La₂PbHfO₆ [R3̄, #148], at p = 3 GPa | PET-OMat-S (machine-learned potential) | volume 16.0 Å³ per atom
In3PAsSb [Imm2], +0.75% biaxial strain in the (100) plane | GGA-PBE | energy relative to the unstrained cell 0.943 meV/atom | mean in-plane stress, positive in tension 0.676 GPa
Heusler Ni₂MnSb [Fm3̄m, #225] | GGA-PBE | volume 13.9 Å³ per atom [lab value: volume 13.50 Å³/atom (diffraction)]
ZrTiPt₂Si₄ [Pm, #6] | PET-MAD-S 1.6 (machine-learned potential) | bulk modulus 150 GPa
Al₅Ga₃N₈ [P4̄, #81] | GGA-PBE | lattice constant a 4.455 Å | lattice constant c 8.913 Å | density 4.282 g/cm³ | mean distance to the nearest neighbour 1.916 Å | shortest distance from Al to its first shell of neighbours 1.901 Å | longest distance from Al to its first shell of neighbours 1.911 Å
perovskite KTaO₃ | LAK | volume 12.9 Å³ per atom [lab value: volume 12.69 Å³/atom (298 K, diffraction)]
MnGeSe3 [R3] | GGA-PBEsol (remark: not the ground state) | net moment 0.00 μB per atom
Ru2PtAg [P3m1], at 8 GPa | LDA | density of states within about 0.4 eV of the Fermi level 0.646 states/eV per atom
TaLiS₂ [P6₃/mmc, #194] | GGA-PBEsol | energy of formation -1.12 eV per atom
NbCoB [P-62m] | GGA-PBEsol | energy of formation -0.62 eV per atom
Ta6CN2 [P312] | GGA-PBE (remark: without LO-TO splitting) | top optical phonon 676 cm⁻¹
Au3Ga3S2Se4, sheet | GGA-PBEsol | energy of formation -0.18 eV per atom